With MACE-MPA-0 (machine-learned potential), we obtain for pyrochlore lutetium hafnate (Fd-3m, cubic) a shear modulus (Hill average) of 104.7 GPa, a Young's modulus (Hill average) of 266.0 GPa, an elastic constant C11 of 359.1 GPa, an elastic constant C12 of 110.5 GPa, an elastic constant C44 of 93.28 GPa and a Poisson's ratio (Hill average) of 0.271.
With GGA-PBE, we obtain for zirconium silicon selenide (P4/nmm, tetragonal) a shear modulus (Hill average) of 56.63 GPa, a Young's modulus (Hill average) of 136.7 GPa, an elastic constant C11 of 223.9 GPa, an elastic constant C12 of 60.00 GPa, an elastic constant C13 of 66.08 GPa and an elastic constant C33 of 57.87 GPa.
Calculations on ZnIn2HfO6 (R-3) with SevenNet-l3i5 (machine-learned potential) yield a shear modulus (Hill average) of 52.35 GPa, a Young's modulus (Hill average) of 138.7 GPa, an elastic constant C11 of 230.4 GPa, an elastic constant C12 of 118.9 GPa, an elastic constant C13 of 77.04 GPa and an elastic constant C33 of 191.6 GPa.
With PET-OMat-S (machine-learned potential), we obtain for C4Si2TaZr5 (P-3m1, trigonal) a shear modulus (Hill average) of 106.8 GPa, a Young's modulus (Hill average) of 265.3 GPa, an elastic constant C11 of 308.9 GPa, an elastic constant C12 of 93.49 GPa, an elastic constant C13 of 113.2 GPa and an elastic constant C33 of 284.2 GPa.
With SevenNet-l3i5 (machine-learned potential), we obtain for NbO6Pb2Ru (P4/mmm, tetragonal) a shear modulus (Hill average) of 62.87 GPa, a Young's modulus (Hill average) of 167.1 GPa, an elastic constant C11 of 280.9 GPa, an elastic constant C12 of 96.74 GPa, an elastic constant C13 of 103.5 GPa and an elastic constant C33 of 292.2 GPa.
Calculations on C2SiW (P6_3mc, hexagonal) with PET-OMat-S (machine-learned potential) yield a shear modulus (Hill average) of 88.16 GPa, a Young's modulus (Hill average) of 232.8 GPa, an elastic constant C11 of 346.1 GPa, an elastic constant C12 of 200.7 GPa, an elastic constant C13 of 91.91 GPa and an elastic constant C33 of 480.7 GPa.
With optB88-vdW, we obtain for 4H-germanium a shear modulus (Hill average) of 39.01 GPa, a Young's modulus (Hill average) of 95.41 GPa, an elastic constant C11 of 111.4 GPa, an elastic constant C12 of 31.92 GPa, an elastic constant C13 of 25.86 GPa and an elastic constant C33 of 126.7 GPa. As measured, Ge (Fd-3m) has a shear modulus of 54.5 GPa (isotropic aggregate from single-crystal elastic data) and a Young's modulus of 131.1 GPa (298 K).
Calculations on NaCl-type thorium monosulphide with MACE-MPA-0 (machine-learned potential) yield a shear modulus (Hill average) of 44.62 GPa, a Young's modulus (Hill average) of 118.5 GPa, an elastic constant C11 of 264.9 GPa, an elastic constant C12 of 38.98 GPa, an elastic constant C44 of 21.16 GPa and a Poisson's ratio (Hill average) of 0.327.
With EAM (force field), we obtain for elemental iron (Fm-3m, cubic) a shear modulus (Hill average) of 41.08 GPa, a Young's modulus (Hill average) of 110.3 GPa and an energy relative to the bcc structure of 98.73 meV/atom. In the lab, Fe (Im-3m) shows a shear modulus of 82 GPa (polycrystal, electrolytic) and a Young's modulus of 211 GPa (electrolytic iron).
With PET-OMat-S (machine-learned potential), we obtain for Mo2NbTa (C2/m, monoclinic) a shear modulus (Hill average) of 59.49 GPa, a Young's modulus (Hill average) of 163.5 GPa, a Poisson's ratio (Hill average) of 0.374, a longitudinal speed of sound in a polycrystal of 5.084 km/s, a transverse speed of sound in a polycrystal of 2.282 km/s and an elastic Debye temperature of 298.5 K.
Calculations on scandium(III) oxide (Pbcn, orthorhombic) with MACE-MPA-0 (machine-learned potential) yield a shear modulus (Hill average) of 87.93 GPa and a Young's modulus (Hill average) of 225.2 GPa. As measured, Sc2O3 (Ia-3) has a shear modulus of 90.5 GPa (on a polycrystal) and a Young's modulus of 241.24 GPa (ceramic, transparent, low porosity).
Calculations on CsCl-type LaCd (Pm-3m) with SevenNet-0 (machine-learned potential) yield a shear modulus (Hill average) of 7.19 GPa, a Young's modulus (Hill average) of 20.44 GPa, an elastic constant C11 of 47.17 GPa, an elastic constant C12 of 42.14 GPa, an elastic constant C44 of 14.01 GPa and a Poisson's ratio (Hill average) of 0.422.
With PET-MAD-S 1.6 (machine-learned potential), we obtain for Ag3AsBi2Se6 (P-3m1, trigonal) a shear modulus (Hill average) of 20.04 GPa, a Young's modulus (Hill average) of 54.11 GPa, an elastic constant C11 of 96.19 GPa, an elastic constant C12 of 47.14 GPa, an elastic constant C13 of 47.20 GPa and an elastic constant C33 of 72.81 GPa.
Calculations on C2CdFeO6 (R-3, rhombohedral) with PET-OMat-S (machine-learned potential) yield a shear modulus (Hill average) of 37.81 GPa, a Young's modulus (Hill average) of 100.1 GPa, an elastic constant C11 of 183.8 GPa, an elastic constant C12 of 84.65 GPa, an elastic constant C13 of 64.63 GPa and an elastic constant C33 of 103.6 GPa.
Calculations on CuFeO4Pt2 (C2/m, monoclinic) with PET-OMat-S (machine-learned potential) (remark: doubtful: it relaxed to a cell whose proportions differ from the given one's by over 8%) yield a shear modulus (Hill average) of 64.34 GPa and a Young's modulus (Hill average) of 169.1 GPa.
With PET-OMAD-S (machine-learned potential), we obtain for MoZrN2 (P-6m2) a shear modulus (Hill average) of 119.5 GPa, a Young's modulus (Hill average) of 313.3 GPa, an elastic constant C11 of 421.3 GPa, an elastic constant C12 of 195.1 GPa, an elastic constant C13 of 207.4 GPa and an elastic constant C33 of 429.3 GPa.
Calculations on B1 indium monophosphide with GFN1-xTB (tight binding) yield a shear modulus (Hill average) of 50.52 GPa, a Young's modulus (Hill average) of 129.8 GPa and an energy relative to the zinc blende structure of -5.34 meV/atom. In the lab, InP (F-43m) shows a shear modulus of 34 GPa and a Young's modulus of 89 GPa.
Calculations on beta-cobalt monoaluminide with CHGNet 0.3.0 (machine-learned potential) yield a shear modulus (Hill average) of 55.65 GPa, a Young's modulus (Hill average) of 150.5 GPa, an elastic constant C11 of 225.4 GPa, an elastic constant C12 of 142.5 GPa, an elastic constant C44 of 67.80 GPa and a Poisson's ratio (Hill average) of 0.352. As measured, it has a Young's modulus of 294 GPa (B2).
Calculations on wurtzite gallium monophosphide (P6_3mc, hexagonal) with MACE-MPA-0 (machine-learned potential) yield a shear modulus (Hill average) of 42.13 GPa, a Young's modulus (Hill average) of 107.7 GPa, an elastic constant C11 of 134.2 GPa, an elastic constant C12 of 55.74 GPa, an elastic constant C13 of 41.75 GPa and an elastic constant C33 of 186.4 GPa. Experimentally, GaP (F-43m) has a shear modulus of 55.3 GPa (isotropic average of measured elastic constants). Experimentally, GaP (zincblende, F-43m) has a Young's modulus of 142.9 GPa (isotropic polycrystal average).
With MACE-MPA-0 (machine-learned potential), we obtain for elemental silicon-III a shear modulus (Hill average) of 49.98 GPa, a Young's modulus (Hill average) of 120.0 GPa, an energy relative to the lonsdaleite structure of 142.5 meV/atom, a Poisson's ratio (Hill average) of 0.201, a Vickers hardness (empirical estimate) of 7.547 GPa and a longitudinal speed of sound in a polycrystal of 7.259 km/s. In the lab, Si (Fd-3m) shows a shear modulus of 64.5 GPa, a Young's modulus of 160 GPa (roughly), a microindentation hardness of 1150 kgf/mm², or 11.28 GPa and a longitudinal speed of sound of 9101 m/s. In the lab, Si (diamond, Fd-3m) shows a Poisson's ratio of 0.27 (single crystal, 300 K).
Calculations on MgZnO2 (P3m1) with GGA-PBEsol yield a shear modulus (Hill average) of 43.11 GPa, a Young's modulus (Hill average) of 116.5 GPa, an elastic constant C11 of 198.1 GPa, an elastic constant C12 of 112.1 GPa and an elastic constant C13 of 98.22 GPa.
Calculations on zinc-blende indium mononitride with LAK yield a shear modulus (Hill average) of 47.71 GPa, a Young's modulus (Hill average) of 127.0 GPa, an elastic constant C11 of 158.2 GPa, an elastic constant C12 of 108.4 GPa and an elastic constant C44 of 73.55 GPa.
Calculations on Cs2F6NiTl (Fm-3m, cubic) with PET-OMat-S (machine-learned potential) yield a shear modulus (Hill average) of 22.70 GPa, a Young's modulus (Hill average) of 58.77 GPa, an elastic constant C11 of 86.47 GPa, an elastic constant C12 of 28.25 GPa, an elastic constant C44 of 19.21 GPa and a Poisson's ratio (Hill average) of 0.294.
Calculations on thallous bromide (Fm-3m, cubic) (on the lattice of TlI) with rSCAN yield a shear modulus (Hill average) of 4.75 GPa, a Young's modulus (Hill average) of 11.78 GPa, an elastic constant C11 of 15.03 GPa, an elastic constant C12 of 3.78 GPa and an elastic constant C44 of 4.25 GPa. Measurements on unstrained TlBr (Pm-3m) find a shear modulus of 8.9 GPa and a Young's modulus of 23 GPa.